Simulation summary

Ho1 In1 Pt1 in No. 189 by r²SCAN (remark: 4f moments left out) => net magnetization 0.00 μB/atom
F/Si3/H at an electron density of 1×10¹³ cm⁻² by VASP (PBE, rigid bands) => Stark shift of the band gap 29 meV, capacitance-equivalent SiO₂ thickness 1.87 nm
Tl3TaTeS3 in R3m by r²SCAN+rVV10 => heat of formation -0.68 eV atom⁻¹
Li2BaSnS4 in I-42m by HSE => calculated min. direct gap 3.58 eV [lab value: band gap = 3.07 eV (powder)]
H3C–Si(O)–Si–SH dimers at +1% strain by GGA-PBE => E_strain + E_steric 0.92 eV per dimer, electron removal energy 4.51 eV
Ge3 Np1 in No. 221 by r²SCAN => density 9.82 g cm⁻³, decomposition energy ΔE_d (compound minus competing phases) 33 meV atom⁻¹, E_coh 4.35 eV atom⁻¹, electronic DOS g(E_F) 0.63 per eV per atom
Cs1 H1 N2 Si1 in No. 29 by r²SCAN+rVV10 => V/N 14.4 Å^3/atom
Bi1 Er1 Ge1 O5 in No. 61 by r²SCAN => heat of formation -2.42 eV atom⁻¹
MoS2: monolayer MoS2 with 3 Mo removed, structure 05e8a1 by r²SCAN => total energy change from the initial state -0.25 eV
CsCl-type LuPd in No. 221 by GGA-PBE => V/N 20.5 Å^3/atom [lab value: volume = 19.91 Å³/atom (diffraction)]
BaGd2O4 in Pnma by r²SCAN => net magnetization 0.00 μB/atom
AgTe3I in Pmna by r²SCAN+rVV10 => density 6.01 g cm⁻³, decomposition energy ΔE_d (compound minus competing phases) 2 meV atom⁻¹, E_coh 2.54 eV atom⁻¹
Bi1 Cl6 Cs2 Na1 in No. 225, (110) slab, same facet, different termination by vdW-DF3-opt2 (remark: may be polar) => surface energy γ 0.73 J m⁻²
Al2 P1 S2 Tl1 in No. 115 by rev-vdW-DF2 => heat of formation -0.81 eV atom⁻¹
Al1 Ga1 Mg1 Te4 in No. 82 by r²SCAN+rVV10 => heat of formation -0.63 eV atom⁻¹
Be1 Te1 in No. 136 by HSE => V/N 23.5 Å^3/atom